Q: What does r2SCAN give for Sr2SeS (R-3m)?
A: The calculated band gap is 2.7 eV.

Task: estimate the r2SCAN result for LuZnAl (R-3m).
Answer: formation energy from the elements -0.5 eV atom⁻¹

Q: What does r2SCAN give for ThOs$_{2}$O$_{6}$ (P2$_{1}$/m)?
A: The mass per unit volume is 10.63 g/cm^3, the energy relative to the most stable decomposition products is 113 meV/atom and the E$_{coh}$ per atom is 6.34 eV atom⁻¹.

In the lab, BeSe (F-43m) shows a band gap of 4.3 eV (adamantine, 300 K).
Task: estimate the HSE06 result for zinc-blende beryllium selenide.
Answer: calculated band gap 3.5 eV

Q: What does r²SCAN+rVV10 give for BP$_{2}$ (Cmc2$_{1}$)?
A: The sliding barrier ΔE$_{slide}$ is 3.40 meV/Å² and the interlayer sliding barrier (at the harder gap if there are two) is 3.40 meV/Å².

Q: What does LDA against the same mixture give for LiNiPO$_{4}$·3H$_{2}$O (P3) (compare: mixture)?
A: The ΔE$_{LDA}$ vs. competing-phase mixture is 29 meV/atom.

Q: What does r2SCAN give for FeNi$_{4}$P (C2/m)?
A: The magnetization M is 0.8 μ_B/atom.

Task: estimate the PBE result for titanium trichloride (R-3c).
Answer: largest local moment 0.82 μ_B, saturation magnetisation μ_0M_s 0.12 T, magnitude of the spin polarisation of the Fermi-level density of states 100 % and energy by which FM order is favored over the best competing order 28 meV per magnetic atom

Task: estimate the r²SCAN+rVV10 result for CuMoCl5 (C2/m).
Answer: largest local moment 1.46 μ_B and saturation magnetisation μ_0M_s 0.00 T

Q: What does PBEsol+DMFT at 600 K give for TiVF$_{6}$ (P312) (double counting: following, kelvin: 600)?
A: The percentage of magnetic-ion-derived states at the poorer edge of the DMFT gap E$_{g}$, reported as 0 if E$_{g}$ is zero or set by a wide band is 1 %.

Q: What does r²SCAN+rVV10 give for BaSiN2 (C2/c)?
A: The formation energy from the elements is -1.3 eV atom⁻¹.

Task: estimate the r²SCAN+U result for KPdCrF6 (Imma).
Answer: formation energy from the elements -2.5 eV atom⁻¹

Task: estimate the r²SCAN+rVV10 result for NaLiGeS$_{3}$ (Cm).
Answer: magnetization M 0.0 μ_B/atom

In experiments on TaNiB2 (Pnma), the volume is 9.58 Å³/atom (diffraction).
Q: What does PBE give for TaNiB2 (Pnma)?
A: The V/N is 10 Å3/atom.

Q: What does r2SCAN give for Li$_{2}$NiRhO$_{4}$ (P2/m)?
A: The V/N is 9 Å3/atom.

Q: What does the RPA on formation and cohesion (on PBEsol's orbitals) give for TiAl$_{2}$ (Cmmm) (remark: from hcp Ti)?
A: The formation energy in the random phase approximation is -0.43 eV atom⁻¹.

Q: What does r2SCAN give for La5Ni2Sn (I4/mcm)?
A: The formation energy from the elements is -0.4 eV atom⁻¹.

Q: What does r2SCAN give for NaNO2 (Imm2)?
A: The shear elastic modulus is 13 GPa and the elastic modulus (E) is 34 GPa.

Q: What does r2SCAN give for Na$_{2}$ZnSn (P1)?
A: The formation energy from the elements is -0.1 eV atom⁻¹.

Experimentally, CsPbF3 (Pm-3m) has a density of 6 g/cm³.
Task: estimate the PBE0 result for rhombohedral cesium lead fluoride.
Answer: calculated E$_{g}$ (direct) 5.48 eV and mass per unit volume 5.79 g/cm^3

Task: estimate the HSEsol result for beryllium phosphide (P4$_{2}$/nmc).
Answer: calculated band gap 1.3 eV

Q: What does r²SCAN+rVV10 give for Ni$_{2}$CuZn (I4/mmm)?
A: The formation energy from the elements is -0.1 eV atom⁻¹.

Task: estimate the PBE result for KBa2Zn3Si3 (P-62m).
Answer: magnetization M 0.0 μ_B/atom

Task: estimate the HSE06 result for BaLa$_{2}$O$_{4}$ (Fd-3m).
Answer: formation energy from the elements -3.3 eV atom⁻¹